Simulation summary

Within r²SCAN, ZnSn2Te3 (P-3m1) (remark: doubtful) is found to have a DOS within ~0.2 eV of EF of 0.168 states/eV per atom. WSe3 (Pm-3m) was studied in GGA-PBE, where its density equals 5.768 g/cm³, its mean nearest-neighbor separation equals 2.474 Å, its cell length a equals 4.948 Å and its Se-site bond length averaged over the 2 nearest neighbours equals 2.474 Å. Within PET-MAD-S 1.6 (machine-learned potential), Ga5BN4As2 (P3m1) is found to have an atomic volume of 13 Å³ per atom. Within Tersoff (force field), Ge5Si9 (R3m) (remark: without LO-TO splitting) is found to have a highest Γ-point phonon frequency of 518 cm-1. TiZr2Sr3O9 (Cmmm) was studied in GGA-PBEsol, where its calculated bandgap equals 2.5 eV. Within GGA-PBEsol, SnZrBa2S6 (P4/mmm) is found to have a formation enthalpy of -1.4 eV atom⁻¹. wurtzite CdSe (P63mc) was studied in PET-OMAD-S+D3(BJ) (machine-learned potential) (remark: without LO-TO splitting), where its highest Γ-point phonon frequency equals 195 cm-1. KAlHf2O6 (P4/mmm) was studied in MS2 (remark: doubtful: it includes the strain energy of another functional's geometry), where its formation enthalpy equals -2.6 eV atom⁻¹. Within MACE-MPA-0 (machine-learned potential), willemite-II Si3N4 (biaxial ε∥ = +1.5%, (111) plane) is found to have an atomic volume of 10 Å³ per atom. Experiment gives unstrained Si3N4 (P63/m) a volume of 10.42 Å³/atom (diffraction). ordered Si0.5Ge0.5 (Cm) (+3% [100] uniaxial strain) was studied in PET-OMat-S (machine-learned potential), where its atomic volume equals 24 Å³ per atom. Within r²SCAN, Os2Zr (P6_3/mmc) (biaxial ε∥ = +2.4%, (0001) plane) is found to have a strain perpendicular to the (0001) plane of -2.418 %. Within GGA-PBE, a nanosheet of AlN is found to have an average in-plane Young's modulus of the sheet of 113.9 N/m. Within GGA-PBEsol, Ge2ZrSiO6 (P4/mmm) (in the Ge2ZrTiO6 lattice) is found to have a calculated minimum direct energy gap of 1.059 eV. A nanosheet of ordered Mg0.5Zn0.5Cl2 was studied in GGA-PBEsol, where its cell length a equals 3.568 Å, its b equals 12.35 Å, its mean nearest-neighbor separation equals 2.460 Å and its thickness between the outermost atoms equals 2.767 Å. Al4TeSeS2 (P3m1) was studied in PET-OMAD-S+D3(BJ) (machine-learned potential), where its min. optical phonon freq. at Γ (imag. as negative) equals 27.87 cm-1. Within PET-OMAD-S (machine-learned potential), Pb4MgS3Se2 (Cm) ([001], [010] shear strain component = +1.5%) is found to have an elastic strain energy of 0.730 meV atom⁻¹ and a shear stress of 0.616 GPa.